Computed values

With PBEsol0, we obtain for Au2O in the cuprite structure a calculated widest gap near the Fermi level of 1.833 eV and a calculated gap between filled and empty levels of 1.833 eV. Calculations on neutral interstitial Te (Te_i) in cadmium manganese telluride (CdMnTe2) in Cm (32 atoms per supercell) with PBEsol0 yield a calculated widest gap near the Fermi level of 1.286 eV, a calculated gap between filled and empty levels of 1.286 eV, a net spin moment of the cell of 0.000 μB and a largest spin moment on one atom of 4.430 μB. Measurements on undoped CdMnTe2 (alloy, F-43m) find a band gap of 2.2 eV (293 K, optical absorption edge). With r²SCAN, we obtain for Ca incorporated on the Na sublattice (Ca_Na) (site 2 of 2) in sodium silver oxide (Na3AgO2) in Ibam (substitution level 1/12) a calculated widest gap near the Fermi level of 1.395 eV and a calculated gap between filled and empty levels of 0.000 eV. Calculations on a neutral Se-site vacancy (V_Se) in a sheet of TiSSe (36 atoms per supercell) with GFN1-xTB (tight binding) yield a calculated widest gap near the Fermi level of 0.467 eV and a calculated gap between filled and empty levels of 0.000 eV. Calculations on neutral Zr on the Ti site (Zr_Ti) (5-fold site) in lead zirconium titanium oxide (Pb3ZrTi2O9) in Pm (30 atoms per supercell) with r²SCAN yield a calculated widest gap near the Fermi level of 2.650 eV and a calculated gap between filled and empty levels of 2.650 eV. Calculations on cubic WO3 with HSE yield a calculated widest gap near the Fermi level of 1.633 eV and a calculated gap between filled and empty levels of 1.633 eV. Measurements on WO3 (P21/c) find a band gap of 2.76 eV. With LDA, we obtain for ordered PbS0.5Se0.5 in R-3m a calculated widest gap near the Fermi level of 0.237 eV and a calculated gap between filled and empty levels of 0.237 eV. Measurements on PbS0.5Se0.5 (alloy, Fm-3m) find a band gap of 0.33 eV (300 K). With r²SCAN, we obtain for Si incorporated on the N sublattice (Si_N) in Ge3N4 in I-43d (substitution level 1/16) a calculated widest gap near the Fermi level of 1.461 eV and a calculated gap between filled and empty levels of 0.000 eV. Calculations on ScGaAlN3 in P3m1 with HSE yield a calculated widest gap near the Fermi level of 2.542 eV and a calculated gap between filled and empty levels of 2.542 eV. With GGA-PBEsol, we obtain for magnesium zinc oxide (MgZn5O6) in P2 (remark: doubtful: it relaxed to a cell whose proportions differ from the given one's by over 8%) a calculated widest gap near the Fermi level of 1.041 eV and a calculated gap between filled and empty levels of 1.041 eV. With LDA, we obtain for neutral Te on the Hg site (Te_Hg) in magnesium cadmium mercury telluride (Mg2CdHgTe4) in Pm (32 atoms per supercell) a calculated widest gap near the Fermi level of 0.686 eV and a calculated gap between filled and empty levels of 0.686 eV. Calculations on ordered Mg0.2Zn0.8O in I-4m2 with GGA-PBE yield a calculated widest gap near the Fermi level of 1.024 eV and a calculated gap between filled and empty levels of 1.024 eV. In experiments on Mg0.2Zn0.8O (wurtzite, P63mc), the band gap is 3.58 eV (film, 300 K, UV-Vis transmittance and reflectance). With HSEsol, we obtain for a neutral In-site vacancy (V_In) in yttrium scandium indium nitride (YSc2InN4) in P2/m (32 atoms per supercell) (remark: doubtful: the moment doesn't fit the electron count, so bands are partly filled on this k-mesh) a calculated widest gap near the Fermi level of 1.207 eV, a calculated gap between filled and empty levels of 0.000 eV, a net spin moment of the cell of 2.497 μB and a largest spin moment on one atom of 0.259 μB. Calculations on GeSb2S4 in R3m with LDA yield a calculated widest gap near the Fermi level of 0.280 eV and a calculated gap between filled and empty levels of 0.280 eV. With HSE06@PBE, we obtain for GeSe2 in Fdd2 a calculated widest gap near the Fermi level of 2.336 eV and a calculated gap between filled and empty levels of 2.336 eV. In the lab, GeSe2 (amorphous) shows an optical gap of 2.2 eV (optical absorption). With HSE, we obtain for N incorporated on the O sublattice (N_O) (site 1 of 2) in Y4AsO4Cl in P2/m (doped with 25% nitrogen) (remark: doubtful) a calculated widest gap near the Fermi level of 1.265 eV, a net spin moment of the cell of 0.493 μB and a largest spin moment on one atom of 0.176 μB.